First-principles data

We ran DFT (PBEsol) on CaCoS2O8 (C2/m, no. 12) (+1% uniaxial strain along [100]) and found that its V/N is 12.3 Å³ per atom.
When Ba3SrPd4Te4 (C2) (+1.5% biaxial strain in the (010) plane) is calculated with DFT (r2SCAN) (remark: doubtful: the gap is so narrow that the bands may be inverted), the electron band mass is 0.16 m₀.
We ran MACE-MPA-0 (machine-learned potential) on Mn6PtAl (Pm-3, no. 200) and found that its formation enthalpy is -0.13 eV per atom.
When EuPd3B (Pm-3m) is calculated with LDA (VWN), the D(E) averaged from about 0.2 eV below to about 0.2 eV above EF is 2.056 states/eV per atom, the spin polarisation of the electronic states near the Fermi level is 63.44 % and the maximum local spin moment is 6.591 Bohr magnetons.
When VZr3Se5Te3 (P3m1, no. 156) is calculated with hybrid DFT (HSE06), the computed energy band gap is 0.00 eV.
When Fe2PdAlC (P4/mmm, no. 123) is calculated with hybrid DFT (HSE06) (remark: doubtful), the formation enthalpy is -0.01 eV per atom.
When Cu4Ge2Se3S3 (Pmm2, no. 25) (Pmm2 order with 56% unlike pairs) is calculated with DFT (r2SCAN), the reflectance R at λ = 589 nm is 27.49 %, the n at 589 nm is 2.822, the extinction coefficient κ (λ = 589 nm) is 0.979, the n at 193 nm is 2.207 and the extinction coefficient κ (λ = 193 nm) is 1.533.
When VW3 (Immm, no. 71) is calculated with SevenNet-l3i5 (machine-learned potential), the formation enthalpy is -0.09 eV per atom.
We ran BEEF-vdW on Ca2In (I4/mmm) and found that its computed energy band gap is 0.00 eV.
When Li6H2ClF3 (Cm, no. 8) is calculated with r2SCAN+D3(BJ), the V/N is 9.5 Å³ per atom.
When chalcopyrite AgGaS2 (I-42d, no. 122) (-1.6% biaxial strain in the (110) plane) is calculated with DFT (r2SCAN), the V/N is 21.1 Å³ per atom. Measurements on unstrained AgGaS2 (I-42d) find a volume of 21.30 Å³/atom (diffraction).
We ran DFT (LDA) on CaPbCl4 (C2/m, no. 12) and found that its V/N is 26.8 Å³ per atom.